Computed values

r2SCAN run on Y4AuC2S (space group P-6m2, No. 187) finished: real part ε1 of the complex permittivity for 633 nm light = 13, imaginary permittivity ε″ at 633 nm = 11
r2SCAN run on nickel palladium sulfide (Ni2PdS4) (space group Fd-3m, No. 227) finished: spontaneous magnetization = 0.026 T, DOS spin polarization at EF = 39 %
r2SCAN run on LaIrPdP2 (space group P4/nmm) finished: interband part of Im ε(ω) at a photon energy of 3 eV = 10, interband part of Im ε(ω) at a photon energy of 5 eV = 9.6
r2SCAN run on Ta8WMo2 intermetallic (space group C2/m, No. 12) finished: calculated electronic band gap = 0.00 eV
r2SCAN+rVV10 run on PbSiH2F8 (space group C2/m, No. 12) finished: electron effective mass along the b axis = 1.1 m_e, electron m* (∥ a) = 1.6 m_e, electron effective mass perpendicular to the ab plane = 39 m_e
r2SCAN run on lithium cerium hafnium sulfide (LiCe2HfS5) (space group Cmc21, No. 36) finished: Ce-5d N(EF) per eV per Ce atom = 0.25, Ce-4f N(EF) per eV per Ce atom = 1.27, Hf-5d N(EF) per eV per Hf atom = 0.57, S-3p N(EF) per eV per S atom = 0.034
r2SCAN with spin–orbit coupling run on cadmium aluminum chloride (CdAlCl4) (space group P-1, No. 2) finished: r2SCAN gap with SOC = 3.36 eV
r2SCAN+rVV10 shifted to the HSE06 gap run on Rb4GeSe4 (space group P42/nmc, No. 137) finished: n⊥c (λ = 589 nm) = 2.08, index of refraction along c at a wavelength of 589 nm = 2.06
r2SCAN run on strontium gallium germanide (Sr2GaGe) (space group P21/m, No. 11) finished: mean Sr Bader volume = 22.3 Å³, mean Ga Bader volume = 35.8 Å³, mean Ge Bader volume = 38.9 Å³
r2SCAN+rVV10 run on C14H14O3 (space group P-1) finished: E(VB) − E(VB−1) = 0.06 eV
r2SCAN+rVV10 run on CrSb2S6 (space group C2/m, No. 12) finished: per-atom electron population of the occupied Cr(3d) states = 4.7, mean energy of the filled chromium 3d states measured from the Fermi level = -2.61 eV, per-atom electron population of the occupied Sb(5s) states = 1.6, mean energy of the filled antimony 5s states measured from the Fermi level = -10.34 eV, per-atom electron population of the occupied Sb(5p) states = 2.4, per-atom electron population of the occupied S(3p) states = 4.5
r2SCAN run on MgPd5Si (space group P4/mmm) finished: ratio of absorption cross-section to particle volume for a small sphere suspended in water at wavelengths of 400 to 700 nm = 16 μm²/μm³, ratio of absorption cross-section to particle volume for a small sphere suspended in water at wavelengths of 700 to 1350 nm = 5.7 μm²/μm³
r2SCAN run on Sr2Ir(OH)8 (space group P21/c, No. 14) finished: bulk modulus B0 = 60 GPa
r2SCAN+U+rVV10 run on Rb2CuVBr6 (space group P-3m1) finished: E_form = -1.31 eV per atom
r2SCAN+rVV10 run on rubidium lanthanum yttrium sulfide (Rb4La3YS8) (space group R-3m, No. 166) finished: m*_DOS (electrons) = 0.79 m_e, conduction band effective density of states Nc at 300 K = 1.8e+19 cm⁻³, energy difference between the first and second conduction bands = 0.05 eV, mh* = 1.3 m_e, density-of-states mass md* for holes = 2.5 m_e, Nv at 300 K = 9.9e+19 cm⁻³
r2SCAN run on Zr2IrPt (space group Amm2) finished: mean Zr Bader volume = 13.2 Å³, mean Ir Bader volume = 24.5 Å³, mean Pt Bader volume = 24.1 Å³
r2SCAN run on gamma-lithium metaborate finished: r2SCAN band gap without spin-orbit coupling = 8.14 eV [measured: LiBO2 (P21/c): optical gap 7.56 eV (vacuum-UV transmission cutoff)]
r2SCAN+rVV10 run on K4BeAs2 (space group R-3m) finished: magnitude of the As quadrupole coupling constant = 26.4 MHz, position of the highest-frequency peak in the arsenic NQR spectrum = 13.2 MHz
r2SCAN run on PdCu4Ag (space group Cmmm) finished: mean Pd Bader volume = 16.1 Å³, mean Cu Bader volume = 11.7 Å³, mean Ag Bader volume = 15.2 Å³
r2SCAN+U run on thallium strontium vanadium fluoride (Tl2SrV3F12) (space group C2/m, No. 12) finished: spontaneous magnetization = 0.12 T, DOS spin polarization at EF = 19 %
r2SCAN run on HfPd2Au4 (space group C2/m) finished: volume = 18.2 Å3/atom
r2SCAN with spin–orbit coupling run on rubidium calcium zirconium fluoride (RbCaZrF7) (space group Cmcm, No. 63) finished: valence-band spin-splitting energy = 0.00 meV, valence-band spin-splitting coefficient α = 0.00 eV Å, conduction-electron spin splitting = 0.00 meV, conduction-band spin-splitting coefficient α = 0.00 eV Å
r2SCAN run on KBe2PH2 (space group Cmcm) finished: electron m* (∥ a) = 0.39 m_e, electron effective mass along the b axis = 0.73 m_e, electron effective mass along [001] = 1.1 m_e
r2SCAN run on Mn4GeSe8 (space group R-3m, No. 166) finished: ρλ along the worst axis = 37.8 ×10⁻¹⁶ Ω m², transport spin polarization Pt = 98 %